Calculated properties

Compound  Space group  System  Theory  Remark  Result  observed
rhombohedral ZrSiC$_{2}$  R3m  zirconium-site niobium (NbZr), 1 in 7  DFT (r2SCAN)  -  theoretical largest energy gap near the Fermi level 1.327 eV; theoretical gap between the highest occupied and lowest unoccupied levels 0.000 eV  -
monoclinic CrF$_{2}$  P2$_{1}$/c  fluorine-site oxygen (OF), under -1.2% of biaxial strain in the (100) plane, 6.25% O  DFT (PBEsol)  -  unit-cell edge length a 3.451 Å; lattice parameter b 4.615 Å; lattice parameter c 5.445 Å; average nearest-neighbor distance at the 2-coordinate dopant site 1.932 Å; lattice volume change on a per-atom basis -4.264 %  -
VW2N3  Amm2  -  DFT (PBE)  -  average DOS within approximately ±0.4 eV of the Fermi level 0.502 states/eV per atom  -
monoclinic B$_{4}$PN$_{3}$  Cm  -  DFT-LDA  -  E$_{form}$ -0.79 eV atom⁻¹  -
CoFe  Cmme  (010) surface, 4.0 Å film  DFT (PBE)  -  specific surface energy 2.20 J m-2  -
orthorhombic NiTiGe$_{2}$  Pmn2$_{1}$  (1 0 0) slab, 7.8 Å film  DFT (PBEsol)  -  work function Φ 4.37 eV  -
GaP  -  (10-10) film, about 10 Å thick  AM05  -  conduction band minimum below the vacuum level 3.72 eV  -
RuSeTe  Pmn21  -  DFT (PBE)  doubtful  static dielectric constant 27.2  -
BaAg2SnS4  I222  (001) surface, 12.5 Å film  DFT (PBE)  -  specific surface energy 0.22 J m-2  -
NaCl-type CaSe  -  (1 1 0) slab, 12.5 Å film  DFT (PBEsol)  -  theoretical E$_{gap}$ 1.75 eV  bulk CaSe (NaCl structure, Fm-3m): band gap 3.85 eV (2 K, indirect, X-Gamma)
trigonal VTi$_{2}$CN$_{2}$  P$\bar{3}$m1  (10$\bar{1}$0) slab, 7.8 Å film  DFT (PBE)  doubtful  work function Φ 3.79 eV  -
perovskite NiCaH$_{3}$  -  calcium-site strontium (SrCa), 1 in 8  DFT (r2SCAN)  doubtful  average DOS within approximately ±0.4 eV of the Fermi level 0.191 states/eV per atom  -
orthorhombic NiPdGeSi  Pmn2$_{1}$  (1 0 0) slab, 3.4 Å film  DFT (PBE)  -  work function Φ 4.49 eV  -
tetragonal NaS$_{2}$  I$\bar{4}$2d  (1 1 0) slab, 3.4 Å film  HSE06@PBE  -  valence band maximum below the vacuum level 5.95 eV  -
monoclinic ordered PdGe$_{0.5}$Si$_{0.5}$  P2$_{1}$  (1 0 0) slab, 9.9 Å film  DFT (r2SCAN)  -  theoretical E$_{gap}$ 0.00 eV  -
trigonal MoW$_{2}$  P$\bar{3}$m1  (10$\bar{1}$0) slab, 11.6 Å film  DFT (PBEsol)  -  specific surface energy 3.71 J m-2  -
chalcopyrite SnCdAs$_{2}$  -  cadmium-site aluminum (AlCd), 25% Al  DFT (PBEsol)  -  theoretical gap between the highest occupied and lowest unoccupied levels 0.000 eV  -
orthorhombic ordered Sn$_{0.0625}$Ge$_{0.0625}$Si$_{0.875}$  Amm2  -  DFT (r2SCAN)  doubtful: it includes the strain energy of another functional's geometry  GeSi$_{7}$–SnSi$_{7}$ mixing energy (I$\bar{4}$2m endmembers as reference) 4.906 meV/atom  -
Ta5As4  I4/m  (110) surface, 6.9 Å film  DFT (r2SCAN)  -  work function Φ 3.93 eV  -
monoclinic Al$_{4}$Ni$_{3}$  C2/m  (0 0 1) slab, 9.1 Å film  DFT (PBE)  -  mean nearest-neighbour (NN) spacing 2.397 Å; separation of the film's two opposite outermost atomic planes 7.471 Å; minimum distance between any two atoms 2.359 Å  -
monoclinic GeSi$_{2}$  C2/m  (0 0 1) slab, 22.5 Å film, hydrogen-capped  DFT (PBE)  -  valence band maximum below the vacuum level 4.36 eV  -
hexagonal Ga$_{2}$InN$_{3}$  P6$_{3}$/mcm  -  r2SCAN+rVV10  doubtful: it includes the strain energy of another functional's geometry  E$_{form}$ -0.05 eV atom⁻¹  -
monoclinic HfO$_{2}$  P2$_{1}$/c  (0 0 1) slab, 5.2 Å film  PW91  -  theoretical E$_{gap}$ 4.29 eV  bulk HfO2 (P21/c): band gap 5.9 eV
tetragonal WGe$_{2}$  I4/mmm  -  DFT-LDA  -  average DOS within approximately ±0.4 eV of the Fermi level 0.290 states/eV per atom  -